Simulation summary

Calculations on an atomically thin sheet of ThTe2I2 with HSE06 hybrid DFT yield a calculated band gap of 2.2 eV.
With CHGNet 0.3.0+D3(BJ) (machine-learned potential), we obtain for BaH2 (space group Pnma) a volume of 18 Å³/atom. In the lab, it shows a volume of 18.54 Å³/atom (diffraction).
Calculations on silver(I) nitrate (AgNO3) (space group R-3c, No. 167) with GGA-PBEsol yield a density of 4.439 g/cm³, a mean distance to the nearest neighbour of 1.496 Å, a lattice constant a of 5.091 Å, a lattice constant c of 16.99 Å and a mean distance from the Ag site to its 6 nearest neighbours of 2.407 Å. As measured, it has a = 5.174, c = 17.018 Å (calcite type (NaNO3 structure), hexagonal cell, 483 K). As measured, AgNO3 (Pbca) has a density of 4.3 g/cm³ (293 to 298 K).
Calculations on Ba2BiTaO6 (space group I4/m, No. 87) (under uniaxial strain of +1.2% in the [001] direction) with DFT-LDA yield a mean transverse strain of -0.357 %.
Calculations on a sheet of CoBr2 (-1.5% biaxial strain in its plane) with MS2 yield a largest spin moment on one atom of 2.505 μB, an energy relative to the unstrained cell of 3.644 meV/atom and a mean in-plane stress, positive in tension of -0.883 N/m.
With GGA-PBEsol, we obtain for CdHg5Te6 (space group P1, No. 1) a calculated smallest direct gap of 0.491 eV.
Calculations on TaTiN2 (space group Imm2, No. 44) with r2SCAN meta-GGA yield an energy of formation of -1.4 eV/atom.
Calculations on Li2Au3Cl6 (space group C2/m) (at 3 GPa) with revTPSS yield a calculated band gap of 0.0 eV.
With GGA-PBEsol, we obtain for tungsten(VI) oxide (WO3) (space group P4/nmm, No. 129) (+2.25% uniaxial deformation along [001], cell otherwise fixed) an energy relative to the unstrained cell of 3.892 meV/atom and a uniaxial stress, positive in tension of 4.046 GPa.
With GGA-PBE, we obtain for AuCu (space group Amm2, No. 38) a density of states within about 0.2 eV of the Fermi level of 0.266 states/eV per atom and a mean Fermi velocity of 11.29 10⁵ m/s.
With GGA-PBEsol, we obtain for MnFePtNi (space group P4mm) (remark: doubtful) an energy of formation of 0.0 eV/atom.
With RPBE, we obtain for NaLiNb2O6 (space group R3, No. 146) a hole mass (harmonic mean over directions) of 2.961 m_e.
Calculations on Sr2MoCrO6 (space group P4/mmm) (+2% biaxial strain in the (001) plane, other dimensions held) with DFT-LDA (remark: not the ground state) yield a density of states within about 0.2 eV of the Fermi level of 0.386 states/eV per atom, a spin polarisation near the Fermi level of 28.20 %, a largest spin moment on one atom of 2.135 μB and a mean in-plane stress, positive in tension of 8.639 GPa.
Calculations on TaNb2P3 (space group Cm, No. 8) (ordered, space group Cm, 42% unlike pairs) with GGA-PBE yield a calculated band gap of 0.0 eV.
Calculations on GeSb2Se2Te2 (space group R-3m, No. 166) with GGA-PBE (remark: without LO-TO splitting) yield a top optical phonon of 163 cm-1.
With GGA-PBEsol, we obtain for Al2PSb (space group R-3m, No. 166) a density of states within about 0.2 eV of the Fermi level of 0.372 states/eV per atom and a mean Fermi velocity of 8.741 10⁵ m/s.